DFT results

Calculations on Gd3Au3Sb4 (space group I-43d) with hybrid DFT (HSE06) yield a computed bandgap energy of 0.93 eV.

Calculations on Rb2Ag2SnCl6 (space group C2/m) with r²SCAN+rVV10 yield a CBM effective mass of 0.59 m₀.

Calculations on CaCoGa2 (space group Cmcm) with DFT (r2SCAN) yield a ρλ along the worst axis of 37.6 ×10⁻¹⁶ Ω m².

Calculations on MoCr3N (space group Pm-3m) with DFT (r2SCAN) yield a bare conduction-electron plasma energy Ep of 2.47 eV, a lowest plasmon energy of 10.11 eV, a quasi-static Q_LSPR (−ε1/ε2) at 633 nm of 0.14, a solar absorptance αs (opaque) of 36 %, a fraction of daylight transmitted by a 10-nm-thick film of 17 % and an avg. Im ε_inter for λ from 800 to 2500 nm of 64.

With DFT (r2SCAN), we obtain for Zr6CoSe2 (space group P-62m) a real dielectric function ε1(633 nm) of -1.6 and an imaginary dielectric function ε2(633 nm) of 25.

Calculations on CaSn2S4 (space group Ama2) with r²SCAN+rVV10 shifted to the HSE06 gap yield a refractive index at 589 nm for light polarized along a of 3.29, an index of refraction along b at a wavelength of 589 nm of 3.07 and a refractive index along the c axis at 589 nm of 3.43.

Calculations on FeC2O4·2H2O (space group C2/c) with r²SCAN+U+rVV10 yield a formation energy from the elements of -1.24 eV per atom.

With DFT (r2SCAN), we obtain for K2SmMoO4(PO4) (space group Ibca) an atomic volume of 16.4 Å³/atom. Measurements on it find a volume of 16.41 Å³/atom (298 K, diffraction).

With r²SCAN+rVV10, we obtain for Na6ZnBr8 (space group Fm-3m) an electron density-of-states effective mass of 0.45 m₀, a NC (300 K) of 7.5e+18 per cm³, a gap to the next-higher conduction band of 1.56 eV, an effective hole mass of 4.6 m₀, a density of states effective mass of holes of 12 m₀ and a 300 K effective density of valence-band states NV of 1.1e+21 per cm³.

Calculations on the 121Sb Mössbauer spectrum of NpSb2 (neptunium diantimonide) (space group Cmce) with r²SCAN+rVV10 yield an average isomer shift relative to InSb of -0.32 mm/s.

Calculations on Sc4In (space group I4/mmm) with DFT (r2SCAN) yield a magnetic moment per atom of 0.00 μB per atom.

With DFT (r2SCAN), we obtain for Y2AgC (space group P2_1/m) an atomic volume of 21.2 Å³/atom.